Computed values

## Ca2IrCdC in P4/mmm, tetragonal
PBEsol results
calculated band gap: 0.00 eV

## SnS2 in Fd-3m
HSE06 results
calculated band gap: 2.09 eV
experiment: SnS2 (2H polytype, hexagonal layered, P-3m1): band gap = 2.25 eV (single crystal, 300 K, FTIR optical absorption)

## 2H-barium nickelate in P6_3/mmc, hexagonal, biaxially strained by +1.5% in the (10-10) plane
HSE06 results
calculated band gap: 3.13 eV

## MgBe2SeS2 in Cc, monoclinic, uniaxial strain ∥ [001]: -2.4%
LDA results
calculated band gap: 2.49 eV

## Mg2Si in P4/nmm
HSE06 results
calculated band gap: 0.00 eV
experiment: Mg2Si (antifluorite, Fm-3m): band gap = 0.77 eV (0 K)

## Zn5Se2S2Te in Imm2, orthorhombic
TASK results
calculated band gap: 2.56 eV

## CsAg2TlCl4 in P2/m, monoclinic, keeping the CsK2TlCl4 lattice
LDA results
calculated band gap: 2.23 eV

## Bi2TeO6 in Ccce, orthorhombic
HSE06 results
calculated band gap: 2.75 eV